Compound, Space group, Case, Functional, Remark, Result, experiment
GaSc3N4, "R-3m, No. 166", +1.5% uniaxial deformation along [11-20], GGA-PBEsol, -, strain-induced change in total energy 2.355 meV atom⁻¹; uniaxial tensile stress (negative in compression) 4.759 GPa, -
Zn3CdTe4, "P3m1, No. 156", (0001)-plane biaxial strain: -2.4%, GGA-PBEsol, -, strain perpendicular to the (0001) plane 1.476 %, -
lanthanum orthoniobate, "P-4m2, No. 115", -, HSE06@PBE, -, calculated minimum direct energy gap 3.896 eV, "LaNbO4 (monoclinic fergusonite, C2/c): band gap = 4.35 eV (powder, UV-vis diffuse reflectance)"
AgLi, "P3m1, No. 156", +1% uniaxial deformation along [11-20], WC, -, average volume per atom 17 Å3/atom, unstrained AgLi (Pm-3m): volume = 15.90 Å³/atom (diffraction)
Al4GaP5, "R3m, No. 160", (0001)-plane biaxial strain: +2%, PET-OMat-S (machine-learned potential), -, average volume per atom 22 Å3/atom, -
MoCuBa2Se6, "I4/m, No. 87", -, LDA, doubtful: it includes the strain energy of another functional's geometry, formation enthalpy -0.9 eV atom⁻¹, -
LiCu2, P-3m1, -, PET-OMat-S (machine-learned potential), -, elastic constant C44 21.22 GPa; ν_H 0.350; longitudinal acoustic velocity (polycrystalline average) 4.486 km s⁻¹; v_t (polycrystal) 2.155 km s⁻¹; θ_D from the mean sound velocity 313.4 K, -
chromium mononitride, "I4/mmm, No. 139", -2.4% uniaxial deformation along [110], GGA-PBE, doubtful, density of electronic states g(E) within roughly 0.4 eV on either side of the Fermi level 0.534 states/eV per atom, -
PtPd3Ge2Si2, "Pm, No. 6", +1% uniaxial deformation along [100], GGA-PBEsol, -, longest Ge bond length in the first coordination shell 2.907 Å; average lateral strain -0.398 %, -
NaLiSbNbO6, "R3, No. 146", -, PBE0, -, calculated minimum direct energy gap 5.148 eV, -
NbTiPb2O6, "P4/mmm, No. 123", -, GGA-PBE, -, density of electronic states g(E) within roughly 0.2 eV on either side of the Fermi level 0.239 states/eV per atom, -
Al2GaNAs2, "P3m1, No. 156", -, GGA-PBE, -, bulk modulus B 81 GPa, -
Pt3In3Sn2, Pm, -, PET-OMat-S (machine-learned potential), -, average volume per atom 22 Å3/atom, -
Al4GaAs5, "R3m, No. 160", -, GGA-PBE, -, harmonic average of the effective mass of holes over crystal directions 0.183 m_0, -
Zn3CaO4, "R3m, No. 160", -, MACE-MPA-0 (machine-learned potential), doubtful: the cell is unstable against strain in DFT, elastic constant C11 147.0 GPa; elastic constant C12 90.43 GPa; elastic constant C13 68.73 GPa; elastic constant C33 177.3 GPa; elastic constant C44 -11.08 GPa, -
Zn2Hg2S3Se, "P3m1, No. 156", -, PET-OMat-S (machine-learned potential), -, bulk modulus B 54 GPa, -
VLi8O6, "R-3, No. 148", (0001)-plane biaxial strain: +2.25%, PW91, doubtful, spin polarization near the Fermi level 98.97 %, -
BiLiSCl2, "Cmcm, No. 63", -, PBE+D3(BJ), -, formation enthalpy -1.2 eV atom⁻¹, -
MnFeCoNi5, Pmm2, -0.5% biaxial strain in the (001) plane, MACE-MPA-0 (machine-learned potential), -, average volume per atom 11 Å3/atom, -
2H-aluminium nitride, -, -, LDA, -, calculated minimum direct energy gap 4.068 eV, band gap = 6.3 eV (direct)
Re2ScSiC, "Cmcm, No. 63", lattice fixed to that of YRe2SiC, GGA-PBEsol, -, density of electronic states g(E) within roughly 0.2 eV on either side of the Fermi level 0.476 states/eV per atom, -
MoTaS2Se2, "P3m1, No. 156", (0001)-plane biaxial strain: +1.5%, rev-vdW-DF2, "doubtful: the average over energy may be far from the value at the Fermi level itself, and can even change the other way", density of electronic states g(E) within roughly 0.4 eV on either side of the Fermi level 0.364 states/eV per atom, -
TiHfPb2O6, "P4/mmm, No. 123", -, optB86b-vdW, -, harmonic average of the effective mass of holes over crystal directions 0.450 m_0, -
ScLaMgO4, "I4mm, No. 107", -, r²SCAN, -, average volume per atom 12 Å3/atom, -